Computed values

[PBEsol+SOC] ScNi2Si2 [I4/mmm]: calculated energy band gap = 0.0 eV
[DFT (LDA)] beta-indium(II) selenide [P6_3/mmc], -1% uniaxial strain along [11-20]: average volume per atom = 28 Å3/atom
[DFT (LDA)] Rb2Na2SeTe [P4mm]: heat of formation = -1.2 eV atom⁻¹
[optB88-vdW] CaPtGeSi2 [I4mm]: density of states within about 0.2 eV of the Fermi energy = 0.293 states/eV per atom
[DFT-PBEsol] Pr2Ti2O5S2 [I4/mmm]: heat of formation = -2.9 eV atom⁻¹
[hybrid DFT (HSE06)] LuSeO3F [P21/m], on the lattice of InSeO3F: calculated energy band gap = 5.2 eV
[r2SCAN+D3(BJ)] LuTiSbO6 [P312] (remark: without LO-TO splitting): highest-frequency Γ mode without LO–TO splitting = 699 cm-1
[DFT (r2SCAN)] Ba4BiTe2I [I4/mmm] (remark: doubtful): mean electronic dielectric constant ε_∞ = 6.372, n_avg (long-wavelength limit, mean over directions) = 2.524
[hybrid DFT (HSE06)] double perovskite Ba2ScNbO6: calculated minimum direct band gap = 4.234 eV
[DFT-PBEsol] PbZnS2 [Pmn21]: ε_s = 14
[DFT-PBEsol] WMoRu4Rh2 [Amm2]: frequency of the lowest Γ-point optical mode (negative values denote imaginary frequencies) = 118.7 cm-1, λ = 0.315, electronic mean free path ℓ at room temperature = 9.458 nm
[HISS] MnHfBr6 [R-3]: magnetization M = 0.6 μB/atom
[DFT (r2SCAN)] LiRu2Si [Fm-3m]: heat of formation = -0.3 eV atom⁻¹
[HSE12s] Ta2V3W [R-3m]: calculated energy band gap = 0.0 eV
[DFT (r2SCAN)] CdZrZnSn [Pmmm]: λ = 0.271, electronic mean free path ℓ at room temperature = 14.33 nm
[DFT-PBEsol] FeSi-type PtAl, +1.5% shear strain between [110] and [001]: frequency of the lowest Γ-point optical mode (negative values denote imaginary frequencies) = 98.45 cm-1
[hybrid DFT (HSE06)] BaAuNiGa [R3m]: density of states within about 0.2 eV of the Fermi energy = 0.566 states/eV per atom, average Fermi velocity = 5.018 10⁵ m/s
[PET-OMAD-S (machine-learned potential)] TiIrZnCu [F-43m] (remark: without LO-TO splitting): highest-frequency Γ mode without LO–TO splitting = 262 cm-1
[WC] nickelous oxide [P4_2/mmc]: calculated energy band gap = 0.0 eV [experiment: NiO (rocksalt, Fm-3m): band gap 4.2 eV]
[DFT (r2SCAN)] RbLi2YCl6 [R-3], at 6 GPa (remark: without LO-TO splitting): highest-frequency Γ mode without LO–TO splitting = 374 cm-1
[DFT-PBEsol] niobium diboride [I4_1/amd]: bulk resistivity at room temperature = 8 micro-ohm cm [experiment: NbB2 (P6/mmm): resistivity 12 μΩ cm (293 K)]
[GFN1-xTB (tight binding)] Sn3Si2 [R3m]: Hill-averaged shear modulus G_H = 20.67 GPa, Hill-averaged Young's modulus = 55.95 GPa, single-crystal elastic constant C11 = 94.33 GPa, single-crystal elastic constant C12 = 50.82 GPa, single-crystal elastic constant C13 = 45.34 GPa, single-crystal elastic constant C33 = 100.8 GPa
[DFT (r2SCAN)] SrZrSi2O7 [C2], -1% biaxial strain in the (001) plane: average volume per atom = 13 Å3/atom [experiment: unstrained SrZrSi2O7 (P21/c): volume 13.28 Å³/atom (295 K, diffraction)]
[LAK] Hf3Si2 [P4/mbm]: density of states within about 0.2 eV of the Fermi energy = 0.553 states/eV per atom
[DFT (r2SCAN)] TiNbSnC [P-3m1], on the lattice of TiNbGaC: phonon-limited basal-plane resistivity at room temperature = 11.37 micro-ohm cm, phonon-limited electrical resistivity ρ_c at room temperature = 54.04 micro-ohm cm, λ = 0.363, electronic mean free path ℓ at room temperature = 8.980 nm
[hybrid DFT (HSE06)] Ti2Cr [Cmcm], -1% biaxial strain in the (001) plane: calculated energy band gap = 0.0 eV
[hybrid DFT (HSE06)] LaPdSi [P-6m2]: heat of formation = -1.0 eV atom⁻¹
[hybrid DFT (HSE06)] SrTaN2 [R-3m]: average volume per atom = 13 Å3/atom
[DFT (r2SCAN)] Cd2MgSe2Te [Immm], on the lattice of Pb2MgSe2Te: mean distance to the closest neighbouring atom = 2.968 Å, ⟨d_NN⟩ (Cd site, 6-fold coordination) = 3.056 Å
[DFT-PBEsol] β-HgS [F-43m], +1% uniaxial strain along [001]: frequency of the lowest Γ-point optical mode (negative values denote imaginary frequencies) = 173.7 cm-1
[DFT-PBEsol] KHBr2 [I4/mcm]: heat of formation = -1.2 eV atom⁻¹
[DFT (r2SCAN)] ZrSnO4 [I4_1/amd] (remark: without LO-TO splitting): highest-frequency Γ mode without LO–TO splitting = 852 cm-1